GGA-PBEsol predicts that AlB6N4P3 (R3m) (+1.5% (0001) biaxial strain) has a volume per atom of 9 A^3/atom. vdW-DF predicts that MoGaSb (I4mm) has a volume per atom of 19 A^3/atom. GGA-PBEsol gives RbKO (F-43m) a volume per atom of 23 A^3/atom. GGA-PBEsol predicts that TiN (P6_3/mmc) (starting model isostructural with NiAs) has a volume per atom of 10 A^3/atom. Experiment gives TiN (Fm-3m) a volume of 9.51 Å³/atom (diffraction).